First-principles data

Ta2Se [P4/nmm]
functional: r²SCAN
remark: doubtful
resistivity from phonons at 300 K (in the basal plane): 132.5 μΩ cm
resistivity from phonons at 300 K (along c): 421.8 μΩ cm
electron-phonon coupling constant λ: 2.004
electrons' mean free path at 300 K: 1.928 nm
lab value: electron–phonon coupling constant = 0.61 (layered tetragonal, tP6, ceramic, by McMillan's formula, heat capacity with McMillan equation)

Ga3NPAs [P3m1], at 15 GPa
functional: PBEsol
remark: doubtful
resistivity from phonons at 300 K (in the basal plane): 58.33 μΩ cm
resistivity from phonons at 300 K (along c): 112.5 μΩ cm
electron-phonon coupling constant λ: 0.215
electrons' mean free path at 300 K: 13.41 nm